Crystal	Space group	Case	experiment	Functional	Remark	Result
CsDyCdSe3	#63	-	a = 4.242, b = 15.827, c = 11.083 Å (153 K, diffraction, on the paper's own axes)	DFT (PBE)	-	lattice constant a 4.299 Å; lattice constant b 16.366 Å; lattice constant c 11.195 Å
C15 LaRh2	#227	-	a = 7.646 Å (C15, X-ray diffraction)	r2SCAN meta-GGA	-	lattice constant a 7.650 Å
beta-nickel monoaluminide	-	-	bulk modulus = 166 GPa	LAK	-	bulk modulus 168 GPa
zinc telluride	-	on the r2SCAN+rVV10 structure	band gap = 2.26 eV (bulk)	r2SCAN0	-	calculated least direct gap 3.29 eV
ScNi	#221	-	a = 3.171 Å (CsCl type)	r2SCAN+D3	-	lattice constant a 3.127 Å
NbPt3	#11	-	-	revPBE+D3	-	formation energy -0.69 eV/atom
rock-salt barium monotelluride	#225	on the r2SCAN+rVV10 structure	-	QSGW with the vertex	-	calculated least direct gap 3.52 eV
InAlP2	#122	-	Al0.5In0.5P (alloy, F-43m): smallest direct gap = 2.61 eV (film, 6e+17 carriers per cm³, p-type cladding layer in laser structure, photoreflectance)	SCAN	-	calculated least direct gap 1.98 eV
NaV2O4	#15	-	volume = 11.58 Å³/atom (293 K, diffraction)	LAK	-	volume 11.8 Å³/atom
brownmillerite dicalcium ferrite	-	-	-	PBE+U	-	isotropic shear modulus 53.0 GPa; isotropic Young's modulus 139 GPa; isotropic Poisson's ratio 0.310; elastic constant C11 192 GPa; elastic constant C12 85.8 GPa; elastic constant C13 85.3 GPa
Ni2MnGa	#225	-	ordered moment = 0.24 μB (L2_1, for Ni, extrapolated to 0 K by fit, polarised neutron scattering), ordered moment = 3.84 μB (L2_1 austenite, for Mn, neutron diffraction)	revPBE+D3	-	spin moment of Ni 0.38 μB; spin moment of Mn 3.25 μB
NaCl-type ytterbium(II) sulfide	-	-	-	AM05	-	elastic constant C33 188 GPa; elastic constant C44 41.0 GPa; elastic constant C66 41.0 GPa
kagome CsTi3Bi5	-	-	-	PBE0	-	volume 31.5 Å³/atom
triclinic cupric tungstate	-	-	-	MS2	in its own antiferromagnetic order	magnetic moment 0.00 μB/atom
akimotoite (MgSiO3)	R-3	-	volume = 8.75 Å³/atom (diffraction)	DFT-LDA	-	volume 8.6 Å³/atom
CaCl2-type calcium dibromide	#58	-	formation enthalpy = -682.8 kJ/mol	revPBE+D3	-	formation energy -2.09 eV/atom
Cu3CdTi4O12	Im-3	-	volume = 10.09 Å³/atom (diffraction)	revPBE	-	volume 10.6 Å³/atom
pyrite ferrous disulfide	-	-	bulk modulus = 143 GPa (pyrite, from measured single-crystal elastic constants)	B3LYP	-	bulk modulus 110 GPa
monoclinic copper germanium sulphide	-	-	a = 6.449, b = 11.319, c = 6.428 Å (on the paper's own axes)	rev-vdW-DF2	-	lattice constant a 6.458 Å; lattice constant b 11.263 Å; lattice constant c 6.496 Å; cell angle β 109.12 degrees
Zn2MoO4(TeO3)	#4	-	volume = 14.14 Å³/atom (293 K, diffraction)	revPBE+D3	D3 may have made this false	volume 14.2 Å³/atom
stannite copper cobalt tin sulphide	-	-	-	HSE06 hybrid DFT	-	spin moment of Co 2.51 μB
AuIn2	#225	-	formation enthalpy = -18 kcal/mol (298.15 K)	optB88-vdW	-	formation energy -0.23 eV/atom
Zn2P2S6	C2/m	-	-	revTPSS	-	volume 25.2 Å³/atom
wurtzite BeO	P63mc	-	refractive index = 1.72 (hexagonal, at 589 nm), size of the birefringence = 0.015 (bromellite, at 589 nm)	revPBE+D3	of the electrons alone, at long wavelengths	refractive index 1.76; birefringence 0.0183
Tl2CdSnSe4	I-42m	-	-	r2SCAN+rVV10	-	cohesive energy 3.10 eV per atom
red bronze KMo3O9	#12	-	-	vdW-DF-cx	-	magnetic moment 0.00 μB/atom
iron thiophosphate	#12	-	highest zone-centre phonon = 579 cm⁻¹ (single crystal, 295 K, Raman)	AM05	it relaxed far from the starting structure; without LO-TO splitting	highest zone-center phonon 559 cm-1
TbIG	#230	-	saturation moment per atom = 0.91 μB (garnet, 0 K)	r2SCAN+D3	4f moments left out	magnetic moment 0.25 μB/atom
ferroelectric lithium metatantalate	#161	-	formation enthalpy = -1416 kJ/mol (rhombohedral, powder, 298 K, oxide melt solution calorimetry with thermochemical cycle)	SCAN	-	formation energy -2.94 eV/atom
gallium monophosphide	-	on the r2SCAN structure	cohesive energy = 3.56 eV per atom	RPA	-	cohesive energy 3.56 eV per atom
potassium metaborate	#167	-	volume = 14.37 Å³/atom (diffraction)	r2SCAN meta-GGA	-	volume 14.1 Å³/atom
Cs2SO4	Pnma	-	-	PBEsol, harmonic, on the crystal relaxed again in that	without LO-TO splitting	highest zone-center phonon 1111 cm-1